Simulation summary

monoclinic GaTe (C2/m) by r2SCAN+rVV10 -> crystallographic density D$_x$ 5.40 g/cm3, decomposition energy ΔE$_d$ (compound minus competing phases) -87 meV atom⁻¹, cohesive energy 3.17 eV/atom; vs expt.: density = 5.44 g/cm³ (monoclinic)
tetragonal Li$_2$CeMnO$_4$ (I-4m2) by r2SCAN+U -> magnetization M 0.00 Bohr magnetons per atom
orthorhombic Y$_2$Mo$_3$Si$_4$ (Pnma) by r²SCAN -> crystallographic density D$_x$ 6.34 g/cm3, decomposition energy ΔE$_d$ (compound minus competing phases) -67 meV atom⁻¹, cohesive energy 5.56 eV/atom, DOS(E$_F$) 0.28 per eV per atom
hexagonal SrPtIn$_6$ (P-6m2) by r2SCAN+rVV10 -> crystallographic density D$_x$ 7.35 g/cm3, decomposition energy ΔE$_d$ (compound minus competing phases) 194 meV atom⁻¹, cohesive energy 3.27 eV/atom, DOS(E$_F$) 0.54 per eV per atom
tetragonal ReGaGe (P4/nmm), (001) face by r²SCAN -> γ$_{surf}$ 1.70 J/m^2
tetragonal NaHf$_4$N$_5$ (I4/m) by r²SCAN -> ΔE$_f$ -1.78 eV/atom
ZnNiSi2O6 (C2/c) by r2SCAN+U, with HSE06's ε∞ -> low-frequency dielectric constant 7.1
monoclinic Ga$_5$As$_3$Te$_3$ (Cm) by r²SCAN -> shear elastic modulus 33 GPa, elastic modulus (E) 80 GPa
rhombohedral Zn$_3$Al$_2$Te$_6$ (R3) by r²SCAN -> atomic volume 30.4 Å³ per atom
monoclinic WTe$_{16}$Se$_7$O$_{56}$ (Cm) by HSE06+D3 -> computed E$_{gap}$ 4.57 eV
hexagonal CaIn$_2$P$_2$ (P6$_3$/mmc) by r²SCAN -> atomic volume 24.8 Å³ per atom; vs expt.: volume = 24.39 Å³/atom (90 K, diffraction)
tetragonal YTaGe (P4/nmm) by r²SCAN -> magnetization M 0.22 Bohr magnetons per atom
hexagonal InMo$_3$Se$_3$ (P6$_3$/m), (10-10) face by the study of adsorption in HSE06 (starting from r2SCAN's structures) (remark: at this coverage) -> HSE06-calculated hydrogen adsorption energy ΔE_H 0.88 eV, E$_{ads}$ of OH (HSE06) 0.055 eV, atomic hydrogen adsorption energy minus OH adsorption energy with the HSE06 hybrid functional 0.83 eV
brownmillerite Sr2In2O5 (Ima2), (110) surface by r²SCAN -> γ$_{surf}$ 1.26 J/m^2
orthorhombic Ag$_7$CuCr$_8$Hf$_8$S$_{32}$ (Fmm2), gap: HSE06, wavelength: 589, thickness: 500 by r2SCAN with independent particles and HSE06's gap, at long wavelengths -> zero-frequency IPA refractive index n(0) 2.90, zero-frequency birefringence at the independent-particle level 0.048
hexagonal Zr$_5$Ga$_4$ (P6$_3$/mcm) by r²SCAN -> magnetization M 0.00 Bohr magnetons per atom